Calculated properties

When W (Im-3m) is measured, the C44 is 151.4 GPa (cubic, single crystal, 293 K), the Poisson's ratio is 0.29 (bcc), the longitudinal speed of sound is 5410 m/s, or 5.41 km/s (polycrystal, drawn), the transverse speed of sound is 2.89 km/s (polycrystal, 295 K) and the Debye temperature is 310 K (bcc, 298 K). PBE gives W an elastic stiffness constant C44 of 153.7 GPa, a ν (Hill average) of 0.283, a polycrystalline longitudinal elastic wave velocity v_l of 5.224 km/s, a transverse sound velocity v_t of the polycrystalline aggregate of 2.872 km/s and a Debye temperature from elastic constants of 378.0 K.
PET-MAD-S 1.6 (machine-learned potential) predicts that PbSi₅Ge₆ (No. 156) has an elastic stiffness constant C44 of 34.31 GPa, a ν (Hill average) of 0.264, a polycrystalline longitudinal elastic wave velocity v_l of 5.067 km/s, a transverse sound velocity v_t of the polycrystalline aggregate of 2.869 km/s and a Debye temperature from elastic constants of 334.3 K.